Simulation summary

Compound; Space group; System; Method; Remark; Cell volume per atom [A^3/atom]; observed
Ti₂HfCN₂; P3m1, trigonal; (0001) in-plane biaxial strain of +2.4%; DFT (PBEsol); -; 10.6; -
full-Heusler TiFe₂Sn; -; (001) in-plane biaxial strain of +0.5%; DFT (PBE); -; 13.8; unstrained TiFe2Sn (Fm-3m): volume = 14.01 Å³/atom (diffraction)
Co₂NiCu; Pmm2, orthorhombic; (001) in-plane biaxial strain of -1.2%; EAM (force field); -; 11.1; -
Ba2Hf2Se3Te3; P-6m2; at 2 GPa; DFT (PBE); -; 30.6; -
ScVSiGe; Pmc2₁, orthorhombic; (100) in-plane biaxial strain of -1.6%; DFT (PBEsol); -; 15.3; -
IrNiCuAl₃; Cmcm, orthorhombic; -; DFT (r2SCAN); -; 13.1; -
hcp cobalt; P6₃/mmc, hexagonal; initially HCP; SevenNet-l3i5 (machine-learned potential); -; 10.8; volume = 11.08 Å³/atom (diffraction)
Li6O2ClBr; P4/mmm; +3.6% uniaxial strain along [001]; DFT (PBE); -; 12.4; -
Pt3NiS4; R3m; -; rev-vdW-DF2; -; 17.0; -
SnGe3; P3m1; -; PET-OMAD-S (machine-learned potential); -; 25.7; -
ordered Ge₀.₁₂₅Si₀.₈₇₅C; P3m1, trigonal; -1.5% strain applied along the [0001] axis; GFN1-xTB (tight binding); -; 11.3; -
Hg₂Zn₂As₂BrCl; P3m1, trigonal; -; PET-OMAD-S (machine-learned potential); -; 26.2; -
Fe₅Ni₃; C222, orthorhombic; (001) in-plane biaxial strain of +2%; EAM (force field); doubtful: it relaxed to a cell whose proportions differ from the given one's by over 8%; 11.4; -
Ba₂HfTiSe₆; P-3m1, trigonal; +2% strain applied along the [0001] axis; DFT (PBEsol); -; 26.3; -
copper indium oxide (CuInO₂); P4mm, tetragonal; at 8 gigapascals; DFT (PBE); -; 11.5; CuInO2 (R-3m) at ambient pressure: volume = 13.60 Å³/atom (diffraction)
lithium niobate (LiNbO₃); C2/m, monoclinic; (010) in-plane biaxial strain of -1.5%; CHGNet 0.3.0+D3(BJ) (machine-learned potential); -; 11.6; unstrained LiNbO3 (R3c): volume = 10.63 Å³/atom (293 K, diffraction)